DFT results

HgPbZn3S3Te2 (Cm), on the lattice of CdHgZn3S3Te2 by r²SCAN (remark: without LO-TO splitting) → highest Γ-point phonon frequency 341 cm-1
BaPtAu4 (Cmmm), at 1 GPa by r²SCAN (remark: without LO-TO splitting) → highest Γ-point phonon frequency 177 cm-1
MgLaCuP2 (P3m1), -2.4% equibiaxial strain in (11-20) by r²SCAN (remark: without LO-TO splitting) → highest Γ-point phonon frequency 396 cm-1
Al5PSb4 (R3m), at 1.5 GPa by r²SCAN (remark: without LO-TO splitting) → highest Γ-point phonon frequency 433 cm-1
B2 PdAl (Pm-3m), strained +2.25% in shear between [110] and [001] by AM05 (remark: without LO-TO splitting) → highest Γ-point phonon frequency 259 cm-1
rock-salt SnTe (Fm-3m) by PBEsol+SOC (remark: without LO-TO splitting) → highest Γ-point phonon frequency 23 cm-1 [experiment: zone-centre TO phonon 3.2 meV (rock salt, 4 K)]
Nb2MoCo (P4/mmm), +2.4% uniaxial strain along [001] by SevenNet-l3i5 (machine-learned potential) (remark: without LO-TO splitting) → highest Γ-point phonon frequency 212 cm-1
ZrSn2Ga (I4/mmm) by r²SCAN (remark: without LO-TO splitting) → highest Γ-point phonon frequency 151 cm-1
YScIn2N4 (P4/mmm) by GGA-PBEsol (remark: without LO-TO splitting) → highest Γ-point phonon frequency 496 cm-1
cubic KTaO3, strained +3.6% in shear between [001] and [110] by HSEsol (remark: without LO-TO splitting) → highest Γ-point phonon frequency 564 cm-1 [experiment: unstrained KTaO3 (Pm-3m): highest zone-centre phonon 546 cm⁻¹ (single crystal, 300 K, hyper-Raman scattering)]
Ba2CaRuS6 (I4/m) by GGA-PBEsol (remark: without LO-TO splitting) → highest Γ-point phonon frequency 371 cm-1
KNbS2 (P-6m2) by GGA-PBEsol (remark: without LO-TO splitting) → highest Γ-point phonon frequency 412 cm-1